{"compound": "Cu6PS5Br", "space_group": "R3c", "method": "r2SCAN + spin-orbit coupling", "r2SCAN-calculated gap including spin-orbit effects [eV]": 1.08, "experimental value": "Cu6PS5Br (F-43m): band gap = 2.2 eV (powder, UV-vis-NIR diffuse reflectance)"}
{"compound": "C6H2O2Cl4·3H2O", "space_group": "P-1", "method": "r2SCAN + spin-orbit coupling", "r2SCAN-calculated gap including spin-orbit effects [eV]": 3.19}